Calculated properties

KTaO3 (Pm-3m), started as P4mm | DSH | theoretical smallest direct gap: 5.074 eV; vs measured: smallest direct gap 4.35 eV (single crystal, spectroscopic ellipsometry)
chalcopyrite CuBSe2 (I-42d), +3% uniaxial strain along [110], other dimensions held | HSE06 hybrid DFT | theoretical smallest direct gap: 2.403 eV
CdTa2O6 (C2/m) | HSE06 hybrid DFT | theoretical smallest direct gap: 5.459 eV
Si2Se (Cmcm), at 2 GPa | LAK | theoretical smallest direct gap: 0.297 eV